Task: estimate the rSCAN result for AgNaO (F-43m).
Answer: calculated E_gap 0.00 eV

Q: What does PW91 give for FeLaSi (I41md)?
A: The calculated E_gap is 0.00 eV.

Task: estimate the PBEsol result for AgKBr2 (P-3m1) (at 3 GPa).
Answer: calculated E_gap 2.26 eV

Task: estimate the PBE result for orthorhombic perovskite TiBaO3.
Answer: calculated E_gap 2.39 eV
As measured, TiBaO3 (P4mm) has a band gap of 3.3 eV.

Task: estimate the HSE06@PBE result for an isolated sheet of Bi3SbTe6 (+0.5% in-plane biaxial strain).
Answer: calculated E_gap 1.26 eV

Q: What does HSE06 give for an isolated sheet of CrSBr (uniaxial ΔL/L0 = -1.2% along the in-plane direction orthogonal to a shortest lattice vector)?
A: The calculated E_gap is 1.79 eV.

Task: estimate the HSEsol result for double perovskite OsCaBa2O6.
Answer: calculated E_gap 0.00 eV

Task: estimate the PW91 result for Co2ZrSi6 (Immm).
Answer: calculated E_gap 0.00 eV

Q: What does GW (G₀W₀@PBE) give for ordered In0.5Ga0.5AlO3 (R3)?
A: The calculated E_gap is 4.82 eV.

Q: What does WC give for TiSi (Cmmm) (at 2.5 GPa)?
A: The calculated E_gap is 0.00 eV.
When TiSi (Pnma) at ambient pressure is measured, the band gap is 0 eV (metallic, no gap).

Q: What does PBEsol give for RuMoWO9 (P4mm)?
A: The calculated E_gap is 0.00 eV.

Q: What does GW (G₀W₀@PBE) give for MgSiN2 (P3m1) (under biaxial strain of +0.5% in the (0001) plane)?
A: The calculated E_gap is 2.71 eV.
Measurements on unstrained MgSiN2 (wurtzite-type superstructure, orthorhombic, Pna21) find a band gap of 5.6 eV (powder, X-ray absorption and emission spectroscopy).

Task: estimate the WC result for orthorhombic tridymite (SiO2) (C2221) (uniaxial strain ∥ [100]: +0.75%).
Answer: calculated E_gap 5.83 eV
Measurements on unstrained SiO2 (quartz, P3121) find a band gap of 9.0 eV (approximate).

Q: What does HSE06@PBE give for cotunnite-type BaH2?
A: The calculated E_gap is 3.65 eV.

Task: estimate the HSE06@PBE result for 6H-ZnS (P63mc).
Answer: calculated E_gap 3.57 eV
Experiment gives it a band gap of 3.84 eV (6H).

Q: What does HSE06@PBE give for MoSSe (P-6m2)?
A: The calculated E_gap is 1.24 eV.
In experiments on MoSSe (P3m1), the optical gap is 1.78 eV (film, 1 layer, 0 K, photoluminescence of the neutral exciton).

Q: What does HSE06@PBE give for ordered W0.75Mo0.25O3 (Pmm2)?
A: The calculated E_gap is 2.00 eV.

Q: What does PBE give for Sc2InN3 (C2/m)?
A: The calculated E_gap is 1.02 eV.

Q: What does HSE06@PBE give for ordered In0.5GaAl0.5S3 (R3)?
A: The calculated E_gap is 1.95 eV.

Q: What does LDA give for ordered In0.75Ga0.25AlO3 (R3)?
A: The calculated E_gap is 2.66 eV.

Task: estimate the HSE06 result for LiAgO (R3m).
Answer: calculated E_gap 0.00 eV

Q: What does PBE+SOC give for TaTiAl2 (I4/mmm)?
A: The calculated E_gap is 0.00 eV.

Task: estimate the rev-vdW-DF2 result for Sn2VS6 (P-3m1) (uniaxially strained by +3% along [0001], zero transverse strain).
Answer: calculated E_gap 0.00 eV

Q: What does PBEsol give for TaRuP2 (Pmm2)?
A: The calculated E_gap is 0.00 eV.

Q: What does HSE06 give for 33R-SiC (R3m) (uniaxial strain ∥ [0001]: -1.6%)?
A: The calculated E_gap is 2.78 eV.
Experiment gives unstrained SiC (33R, R3m) a band gap of 3.0 eV (4.2 K).

Task: estimate the PBEsol result for ordered Sn0.5GeSi1.5N4 (C2) (under biaxial strain of +2% in the (001) plane).
Answer: calculated E_gap 2.12 eV

Task: estimate the PBE result for ordered Hf0.5Zr0.5O2 (Cmmm).
Answer: calculated E_gap 3.63 eV

Task: estimate the PBEsol result for Li2RhAl (F-43m).
Answer: calculated E_gap 0.00 eV

Task: estimate the LDA result for PdIr2 (I4/mmm) (under biaxial strain of -1.6% in the (001) plane).
Answer: calculated E_gap 0.00 eV

Q: What does PBE+D3(BJ) give for Al3B3N4P2 (Amm2)?
A: The calculated E_gap is 0.00 eV.

Task: estimate the PBE0@PBE result for ordered Si0.5Ge0.5 (P63/mmc) (uniaxial strain ∥ [11-20]: +2.4%).
Answer: calculated E_gap 1.42 eV
As measured, Si0.5Ge0.5 (alloy, amorphous) has an optical gap of 1.45 eV (film, hydrogenated a-Si,Ge:H, about 50 at.% Ge, glow discharge, Tauc plot).

Task: estimate the HSE06 result for Al3P2As (P3m1).
Answer: calculated E_gap 2.07 eV